DFT results

HSE06@PBE run on rhombohedral CdCl2 (cadmium chloride) [R-3m, rhombohedral], isolated sheet, 2 monolayers finished: calculated smallest direct gap = 5.091 eV [experimental value: bulk CdCl2 (R-3m): band gap = 6.4 eV (single crystal, near-normal-incidence reflectance)]